Task: estimate the HSE06 result for AlZn$_{2}$CuS$_{4}$ (space group I$\bar{4}$, No. 82).
Answer: calculated band gap 3.05 eV

Task: estimate the HSE06 result for TaSrBaSbO$_{6}$ (space group R3, No. 146).
Answer: calculated band gap 3.79 eV

Q: What does HSE06 give for Mn$_{2}$Cs$_{3}$GeCl$_{9}$ (space group P6$_{3}$/mmc, No. 194)?
A: The calculated band gap is 3.89 eV.

Task: estimate the HSE06 result for SnRbF$_{3}$ (space group R3m, No. 160).
Answer: calculated band gap 5.39 eV

Task: estimate the PBEsol result for Ca3WO6 (space group R3).
Answer: calculated band gap 3.52 eV
Experimentally, Ca3WO6 (P21/c) has a band gap of 3.6 eV (powder, diffuse reflectance).

Q: What does DD-r²SCANH with spin-orbit coupling give for KSbS$_{2}$ (space group C2/c, No. 15)?
A: The calculated band gap is 2.60 eV.
Measurements on it find a band gap of 1.67 eV (polycrystal, 300 K, database entry flagged as not calculated).

Task: estimate the HSE06 result for TiCdRb$_{2}$O$_{4}$ (space group I$\bar{4}$, No. 82).
Answer: calculated band gap 4.55 eV

Q: What does GW (G0W0 from r²SCAN) give for scandium(III) chromate (space group Ia$\bar{3}$d, No. 230) (start: r²SCAN)?
A: The calculated band gap is 4.32 eV.